optB88-vdW run on ordered LaScHf0.5Zr0.5Pt2 in C222 finished: volume = 23.2 Å³/atom
MACE-MPA-0 (machine-learned potential) run on ordered PdSe0.25S1.75 in R3 finished: volume = 17.8 Å³/atom
GGA-PBEsol run on europium dicarbide in I4/mmm finished: volume = 15.5 Å³/atom [experimental value: EuC2 (C2/c): volume = 18.70 Å³/atom (298 K, diffraction)]
r2SCAN meta-GGA run on ScPd4ZnInGa in Immm finished: volume = 15.9 Å³/atom
PET-OMat-S (machine-learned potential) run on silver aluminum selenide in Fdd2 finished: volume = 25.3 Å³/atom [experimental value: AgAlSe2 (I-42d): volume = 23.83 Å³/atom (diffraction)]
MACE-MPA-0 (machine-learned potential) run on Sc5Bi4Se in I4/mmm finished: volume = 26.0 Å³/atom
PET-MAD-S 1.6 (machine-learned potential) run on InAl4Sb5 in I-4m2 finished: volume = 30.6 Å³/atom
MACE-MPA-0 (machine-learned potential) run on Ti8PbSi3N4 in R-3m finished: volume = 13.3 Å³/atom